Calculated properties

According to LDA, RbAu3Si (space group R3m) has an atomic volume of 22.2 A^3/atom.

Experiment gives unstrained Si (Ia-3) a volume of 18.26 Å³/atom (diffraction). According to SG4, Si (space group Ia-3) (+3% uniaxial strain along [001]) has an atomic volume of 17.9 A^3/atom.

At the mBEEF level, HfSi3C4 (space group P-4m2) shows an atomic volume of 11.5 A^3/atom.

In the lab, YB2 (P6/mmm) shows a volume of 11.98 Å³/atom (diffraction). According to MS-PBEl, AlB2-type YB2 (space group P6/mmm) has an atomic volume of 12.2 A^3/atom.

According to LDA, ordered Ge0.125Si0.875 (space group P-4m2) (+3% biaxial strain parallel to (001)) has an atomic volume of 20.7 A^3/atom.

According to r²SCAN, OsGa3 (space group P4_2/mnm) (+2.4% biaxial strain parallel to (001)) has an atomic volume of 18.2 A^3/atom.

At the EAM (force field) level, MoPd2 (space group Immm) shows an atomic volume of 15.8 A^3/atom.

According to r²SCAN, ZrPd2O6 (space group P-31m) (-1% uniaxial strain parallel to [1-100]) has an atomic volume of 11.3 A^3/atom.

At the BEEF-vdW level, W8NbMo (space group P-1) shows an atomic volume of 16.3 A^3/atom.

According to HSE, Cs2Al2As2S (space group C2/m) has an atomic volume of 29.8 A^3/atom.

According to PET-MAD-S 1.6 (machine-learned potential), SrPt3Tl2 (space group P6/mmm) has an atomic volume of 21.8 A^3/atom.

According to GGA-PBEsol, GaIn4As5 (space group Cm) has an atomic volume of 27.0 A^3/atom.

At the HSE06+D3(BJ) level, Ta2CSeS (space group Cm) shows an atomic volume of 15.5 A^3/atom.

At the HSE level, Ti2MoWGe4Si4 (space group C222) shows an atomic volume of 14.5 A^3/atom.

At the PET-OMAD-S (machine-learned potential) level, BaZn2AgGa (space group I4mm) shows an atomic volume of 21.9 A^3/atom.

According to GGA-PBEsol, NaTaN2 (space group R-3m) has an atomic volume of 11.8 A^3/atom.

According to LDA+U, ZnCd3S2Te2 (space group Fmm2) has an atomic volume of 26.5 A^3/atom.

At the r²SCAN level, In2Ga2P3As (space group Cmm2) shows an atomic volume of 23.5 A^3/atom.

According to EAM (force field), Mo6PtCu (space group Pm-3) has an atomic volume of 15.7 A^3/atom.

At the r²SCAN level, Ba2Bi2O5 (space group P2_1/c) shows an atomic volume of 18.9 A^3/atom.

At the optB86b-vdW level, CdY2Ag (space group P4/mmm) shows an atomic volume of 24.4 A^3/atom.

At the GFN1-xTB (tight binding) level, Si2C (space group I-4m2) shows an atomic volume of 14.3 A^3/atom.

At the r²SCAN level, BaTiMnBi2O (space group Pmmm) (remark: doubtful) shows an atomic volume of 24.3 A^3/atom.

At the r²SCAN level, Mo8Pd (space group I4/mmm) shows an atomic volume of 15.7 A^3/atom.

At the WC level, InGa2Al (space group P4/mmm) shows an atomic volume of 19.5 A^3/atom.

At the HSE level, NaAlSnS4 (space group I-4) shows an atomic volume of 26.2 A^3/atom.

According to r²SCAN, Mg2PtPd (space group I4/mmm) has an atomic volume of 15.5 A^3/atom.

According to r²SCAN, AgAu2TeSe3Br (space group Cm) has an atomic volume of 28.0 A^3/atom.

According to GAM, Mn2Mo (space group Fmmm) (remark: doubtful) has an atomic volume of 14.9 A^3/atom.

In experiments on TiSe2 (P-3m1), the volume is 21.80 Å³/atom (diffraction). According to LDA, TiSe2 (space group P4_2/mnm) has an atomic volume of 21.3 A^3/atom.

Experiment gives LaGe (Cmcm) a volume of 26.46 Å³/atom (diffraction). At the HISS level, LaGe (space group P2_1/m) shows an atomic volume of 26.9 A^3/atom.

At the GFN1-xTB (tight binding) level, ordered Al0.25Ga0.75N (space group I-42m) shows an atomic volume of 12.8 A^3/atom.